Computed values

r2SCAN gives Nb₅Cr (space group Cmmm) a lowest ω_opt(Γ) (< 0 if imaginary) of 124.8 cm^-1.
PBEsol predicts that ordered In₀.₂₅Al₀.₇₅P₀.₅Sb₀.₂₅As₀.₂₅ (space group Amm2) has a volume of 24.2 Å^3/atom.
HSE06 predicts that Rb₂CdF₂Cl₂ (space group I4/mmm) has a bulk elastic modulus of 25 GPa.
HISS predicts that Rb2HfBr4I2 (space group C2/m) (+1.2% uniaxial strain along [010]) has a computed minimum vertical band gap of 4.304 eV.
PBEsol predicts that Mg7CdO8 (space group Cmmm) has a ΔHf of -2.56 eV atom⁻¹.
HSE06 gives LaLuNSeF (space group C2/m) a computed energy band gap of 2.29 eV.
Stillinger-Weber (force field) predicts that ordered Cd₀.₅Hg₀.₅S₀.₂₅Se₀.₇₅ (space group P3m1) has a shear modulus (VRH average) of 26.17 GPa, a VRH-averaged elastic modulus E of 67.90 GPa, an elastic constant C11 of 93.45 GPa, an elastic constant C12 of 39.80 GPa, an elastic constant C13 of 35.12 GPa and an elastic constant C33 of 95.93 GPa.
When unstrained BaNiO3 (P63mc) is measured, the volume is 13.20 Å³/atom (diffraction). optB88-vdW gives BaNiO₃ (space group P6₃mc) (-3% [112̄0] uniaxial strain) (remark: doubtful) a volume of 13.1 Å^3/atom.
MS-PBEl predicts that GeSn₂ (space group P3m1) (+4.5% axial strain along [0001] at fixed cross-section) has a D(E) averaged from about 0.4 eV below to about 0.4 eV above EF of 0.162 states/eV per atom.
r2SCAN predicts that NbPt2Ag (space group P4/mmm) has a D(E) averaged from about 0.2 eV below to about 0.2 eV above EF of 0.647 states/eV per atom, an avg. Fermi velocity vF of 4.104 10⁵ m/s, an unscreened plasma energy averaged over polarisation directions of 4.588 eV, an ab-plane unscreened plasma frequency of 4.174 eV, a ħω_p,c of 5.320 eV and an orientation-averaged ρλ product of 11.29 10⁻¹⁶ Ω m².
r2SCAN gives ordered Cs₀.₅K₀.₅MgSb₀.₂₅P₀.₇₅ (space group I4mm) (remark: without LO-TO splitting) a maximum zone-center phonon frequency (no LO-TO splitting) of 339 cm^-1.
HSE06 gives CuAgCdGeS₃Se (space group P1) a computed energy band gap of 1.35 eV.
HSE06+BSE predicts that K2MgH3F (space group Immm) (-1% biaxial strain in the (001) plane) has a lowest direct exciton binding energy of 0.830 eV, a lowest bright exciton energy of 4.202 eV and a n_BSE(589 nm) of 1.878.
GW (G0W0@PBE) predicts that Ba₂GaO₃Br (space group P4/nmm) has a computed energy band gap of 3.06 eV.
In experiments on HgS (P3221), the formation enthalpy is -13.9 kcal/mol (cinnabar, red form). LDA predicts that α-HgS has a ΔHf of -0.25 eV atom⁻¹.
SCAN gives MgAgCuIn (space group F-43m) a ΔHf of -0.14 eV atom⁻¹.